compound & space group & system & theory & remark & net magnetic moment μ [Bohr magnetons per atom] & expt. \\
\hline
YFe$_3$GaBi & P-6m2, no. 187 & - & r2SCAN & not the ground state & 1.13 & - \\
NiAlF$_5$ & C2/m, no. 12 & +1.6% isotropic strain within the (001) plane & PBEsol+U & - & 0.00 & - \\
FeCo7 & Fmmm & -1% biaxial strain in the (010) plane & PBE & - & 1.76 & - \\
Fe$_2$PtPd & Pmmm, no. 47 & - & PBEsol & - & 1.63 & - \\
V$_2$GeO$_2$ & - & sheet & BLYP & - & 0.67 & - \\
hausmannite (Mn$_3$O$_4$) & - & -0.75% strain applied along the [001] axis & PBE & not the ground state & 1.86 & Mn3O4 (I41/amd): net moment 0.264 μB/atom (the net moment of a spiral magnetic structure, on a single crystal) \\
WCo$_2$Si & Fm-3m, no. 225 & - & vdW-DF-cx & - & 0.19 & - \\
half-Heusler PdMnSb & - & - & PBE & - & 1.35 & net moment 1.32 μB/atom \\
RuIr & Pm-3m, no. 221 & - & TPSS & - & 0.85 & - \\
MnCo$_4$Ni$_3$ & P-4m2, no. 115 & - & PBE & - & 1.44 & - \\
LiNi$_2$AlO$_4$ & P4/nmm, no. 129 & - & r2SCAN & - & 0.00 & - \\
perovskite-type Mn$_4$C & - & -3% isotropic strain within the (111) plane & optB86b-vdW & doubtful & 0.05 & - \\
Mn$_3$AlC & Pm-3m, no. 221 & - & PW91 & - & 0.77 & saturation moment per atom 0.75 μB (cubic perovskite) \\
VSe$_2$ & P-3m1, no. 164 & at the lattice parameters of SnSe$_2$ & LDA & - & 0.38 & - \\
TiScO$_3$ & R3c, no. 161 & - & MS2 & - & 0.20 & - \\
CuCrO2 & C2/m & -1% biaxial strain in the (001) plane & mBJ & - & 0.00 & - \\
RhCo & P-6m2, no. 187 & +1% isotropic strain within the (0001) plane & MS2 & - & 1.36 & - \\
LaTiO$_3$ & P3m1, no. 156 & at the lattice parameters of LaLuO$_3$ & rSCAN & - & 0.20 & unstrained LaTiO3 (phase not stated): saturation moment per atom 0.0014 μB (polycrystal, 4.2 K, weak ferromagnet, approximate value) \\
ZrVSe$_2$Te$_2$ & - & sheet, +1.6% in-plane biaxial strain & HSE06 & - & 0.28 & - \\
VSnSe4 & - & sheet, +1% uniaxial strain along a shortest lattice vector & PBEsol & - & 0.12 & - \\
Mn$_2$PBr & Cm, no. 8 & +1% strain applied along the [100] axis & PBEsol & - & 0.00 & - \\
VNbO4 & Cmmm & at 4 GPa & PBE & - & 0.30 & - \\
Ba$_2$FeNbO$_6$ & P4/mmm, no. 123 & - & r2SCAN & not the ground state & 0.48 & - \\
Fe$_5$CdO$_8$ & F-43m, no. 216 & at a pressure of 6 GPa & LDA & - & 0.90 & - \\
InVO2 & Fd-3m & - & r2SCAN & - & 0.50 & - \\
cubic CaCoO$_3$ & - & - & r2SCAN & doubtful & 0.50 & - \\
Hf$_3$VS$_8$ & P-3m1, no. 164 & - & LDA & - & 0.08 & - \\
Mn3FePd3Ni & Imm2 & +1.5% uniaxial strain along [100] & AM05 & not the ground state & 2.03 & - \\
MnNiS$_2$ & Fd-3m, no. 227 & - & rVV10 & doubtful & 0.74 & - \\
Ba$_4$CrTaO$_8$ & Cmmm, no. 65 & - & PBE+U & - & 0.00 & - \\
Sr$_4$Mn$_2$Fe$_7$O$_{17}$ & P1, no. 1 & - & PBE+U & - & 0.53 & - \\
CrBi$_2$S$_2$Te$_2$ & - & sheet & LDA (VWN) & - & 0.57 & - \\